PBE run on MnS (space group P63/mmc), -0.8% uniaxial strain along [11-20] finished: V/N = 16.0 Å³/atom; vs observed: unstrained MnS (F-43m): volume = 21.95 Å³/atom (diffraction)
PBE run on Ni3Os (space group I4/mmm) finished: formation energy per atom = 0.12 eV/atom
revPBE run on CdSnF₆ (space group R-3, No. 148) finished: theoretical direct gap Eg,dir = 3.635 eV
PBE run on α-Sn (space group Fd-3m, No. 227), under uniaxial strain of +1.6% in the [001] direction, other dimensions fixed finished: D(E) averaged from about 0.2 eV below to about 0.2 eV above EF = 0.096 states/eV per atom, strain energy = 1.514 meV per atom, uniaxial stress (tension positive) = 0.829 GPa
MACE-MPA-0 (machine-learned potential) run on Sb₂S₃, 2D sheet, biaxial strain ε∥ = +1.5% finished: strain energy = 1.706 meV per atom, average in-plane stress (tensile positive) = 0.413 N/m
LDA run on InBNAs (space group P-6m2) finished: formation energy per atom = 0.41 eV/atom
PBEsol+D3(BJ) run on MgZnO2 (space group P3m1) finished: V/N = 11.6 Å³/atom
PBEsol run on HfW₂MoN₄ (space group P-6m2, No. 187), under uniaxial strain of +1.5% in the [0001] direction, other dimensions fixed finished: theoretical VBM–CBM gap = 0.00 eV
PBE+D3(BJ) run on wurtzite InSb (space group P63mc), +1.6% biaxial strain in the (0001) plane finished: strain energy = 4.896 meV per atom, average in-plane normal stress (+ tensile, − compressive) = 1.361 GPa
LDA run on InNa₃Se₂ (space group Pmmm, No. 47), P = 2 GPa (remark: doubtful: the k-mesh, or the interpolation on it, may be too coarse) finished: V/N = 27.1 Å³/atom
LDA run on cubic SrNbO₃, under uniaxial strain of -1.5% in the [110] direction, other dimensions fixed finished: strain energy = 2.734 meV per atom, uniaxial stress (tension positive) = -4.811 GPa
r2SCAN run on Lu₂Si₂O₇ (space group P2₁/m, No. 11) finished: V/N = 12.3 Å³/atom; vs observed: Lu2Si2O7 (C2/m): volume = 12.51 Å³/atom (293 K, diffraction)
r2SCAN run on cubic CsGeBr₃ finished: V/N = 33.8 Å³/atom
SevenNet-l3i5 (machine-learned potential) run on Hf₂CoNi₃Si₄ (space group C222, No. 21), -1.5% (100) biaxial strain finished: strain energy = 5.288 meV per atom, average in-plane normal stress (+ tensile, − compressive) = -4.124 GPa
r2SCAN run on Au₄N₃F₃ (space group C2, No. 5) finished: formation energy per atom = 0.33 eV/atom
TPSS run on KYTi₂O₆ (space group P4/mmm, No. 123) finished: theoretical VBM–CBM gap = 1.74 eV